DFT results

Formula  Space group  Case  Theory  Result  observed
beta-BiI  C2/m, #12  -  r2SCAN+D3(BJ)  calculated band gap Eg 0.97 eV  band gap 0.14 eV (ARPES on cleaved)
Heusler Ni₂MnSn  Fm3̄m, #225  +1.6% equibiaxial strain in (111), other strain components zero  rSCAN  magnetic moment 1.10 μ_B/atom  unstrained Ni2MnSn (L2_1 Heusler, Fm-3m): saturation moment per atom 1 μB (3 K, SQUID M(H) extrapolated from 7 T)
ZrSi₃C₄  R3m, #160  -  DFT-PBEsol  directional harmonic mean hole mass ⟨1/mh*⟩⁻¹ 0.698 m_0  -
4H-SiC  P63mc  started as P63mc (form 1)  r2SCANh  calculated band gap Eg 3.22 eV  band gap 3.26 eV (4H, below 5 K)